PBE0 gives α-diboron trioxide in P3$_1$21 (P31 before optimization) a calculated smallest direct gap of 9.468 eV.
TASK gives AgSi$_2$As$_3$ in Cc a calculated smallest direct gap of 0.603 eV.
TASK predicts that W$_2$TiS$_5$Te in Cm ((001)-plane biaxial strain: -0.5%) has a calculated smallest direct gap of 0.605 eV.
HSE06 hybrid DFT gives Ag$_3$AsO$_4$ (trisilver arsenate) in P$\bar{4}$3n (at 6 gigapascals) (remark: doubtful) a calculated smallest direct gap of 1.274 eV. In the lab, Ag3AsO4 (P-43n) at ambient pressure shows a band gap of 1.55 eV (powder, diffuse reflectance).
WC gives ZnZrF$_6$ (zinc fluorozirconate) in P$\bar{3}$1c a calculated smallest direct gap of 5.891 eV.
HSE06 hybrid DFT gives LiLu$_2$NbO$_6$ in P2$_1$/c a calculated smallest direct gap of 5.311 eV.
evGW0@r²SCAN gives InBAl$_2$N$_4$ in P3m1 a calculated smallest direct gap of 2.422 eV.
CAM-B3LYP gives C$_9$H$_7$As$_3$ in P$\bar{1}$ (at 2 gigapascals) a calculated smallest direct gap of 3.752 eV.
r²SCANh gives CClN in Pmmn (at the lattice parameters of CBrN) a calculated smallest direct gap of 7.244 eV.
MGGAC predicts that InAl$_6$As$_3$Sb$_4$ in R3m has a calculated smallest direct gap of 1.076 eV.
DFT (PBEsol) gives Pb$_6$CdSTe$_6$ in R3m ((0001)-plane biaxial strain: -0.5%) a calculated smallest direct gap of 0.546 eV.
HSE06 hybrid DFT predicts that Cu$_2$MgSnSTe$_3$ in Cm has a calculated smallest direct gap of 0.961 eV.